DFT results

| compound | space group | system | functional | remark | result | expt. |
|---|---|---|---|---|---|---|
| triclinic KCu₂BiCl₆ | P1̄ | neutral interstitial Ar, calculated in a cell of 30 atoms | DSH | - | calculated largest gap near EF 5.082 eV; calculated E_LUMO − E_HOMO 5.082 eV | - |
| fergusonite LuNbO₄ | - | Mn substituting for Lu, substituted fraction x = 1/4 | mBEEF | - | calculated largest gap near EF 1.323 eV; calculated E_LUMO − E_HOMO 1.323 eV | - |
| trigonal K₃Na₃Bi₂ | P3m1 | - | r2SCAN | - | calculated largest gap near EF 0.356 eV; calculated E_LUMO − E_HOMO 0.356 eV | - |
| scheelite-type YVO₄ | I4₁/a | - | r2SCAN+D3(BJ) | - | calculated largest gap near EF 3.175 eV; calculated E_LUMO − E_HOMO 3.175 eV | YVO4 (I41/amd): optical gap 3.7 eV (powder, 295 K, inflection point of the photoluminescence excitation edge) |
| tetragonal In₂GaP₃ | P4̄m2 | - | vdW-DF-C09 | - | calculated largest gap near EF 0.851 eV; calculated E_LUMO − E_HOMO 0.851 eV | - |
| Bi2Sb2S3Te3 | - | sheet | HISS | - | calculated largest gap near EF 1.269 eV; calculated E_LUMO − E_HOMO 1.269 eV | - |
| rhombohedral Mg₃MoO₆ | R3̄ | neutral interstitial H, calculated in a cell of 40 atoms | DD-RSH-CAM | doubtful | calculated largest gap near EF 3.049 eV | - |
| monoclinic Cr₂MnZnF₈ | C2/m | - | HSE06 | not the ground state | calculated largest gap near EF 3.079 eV; calculated E_LUMO − E_HOMO 3.079 eV; largest local spin magnetic moment μ_spin 4.437 Bohr magnetons | - |